Computed values

ruthenium diselenide in Pnnm, orthorhombic, (100) surface, 7.4 Å slab / GGA-PBEsol / calculated band gap: 0.0 eV; vs experimental value: bulk RuSe2 (Pa-3): band gap 0.9 eV
ordered ZnS0.4Se0.4Te0.2 in Imm2, orthorhombic, (100) surface, 4.0 Å slab / HSE03 / calculated band gap: 2.6 eV
ordered Si0.75Ge0.25 in Cc, monoclinic, (010) surface, hydrogen-terminated film, 10.0 Å thick / GGA-PBEsol / calculated band gap: 0.1 eV
BaTaS3 in P63/mmc / GGA-PBEsol / calculated band gap: 0.0 eV
Hf2TiCN2 in Imm2 / PBE+rVV10L / calculated band gap: 0.0 eV
chalcopyrite BeSnAs2 in I-42d, (110) surface, 15.8 Å film / HSE06+D3(BJ) / calculated band gap: 1.0 eV
MgSiP2 in R-3m, (10-10) surface, 7.1 Å film / r²SCAN / calculated band gap: 0.0 eV; vs experimental value: bulk MgSiP2 (I-42d): band gap 2.2 eV
Li2TaNbS6 in R3 / GW (G0W0@PBE) / calculated band gap: 1.4 eV